Within rev-vdW-DF2, 2H-WSe₂ is found to have a mean atomic volume of 20.6 Å³/atom. As measured, it has a volume of 20.15 Å³/atom (diffraction).

MgCo3C2 (P6422) was studied in DFT-PBE, where its mean atomic volume equals 9.5 Å³/atom.

Within rigid-ion Morse (force field), Zn₂SnSiO₆ (R3, No. 146) (+2% biaxial strain parallel to (112̄0)) is found to have a mean atomic volume of 10.1 Å³/atom.

Mo₂SeTe₃ (P3m1, No. 156) was studied in PBE+D3(BJ), where its mean atomic volume equals 23.0 Å³/atom.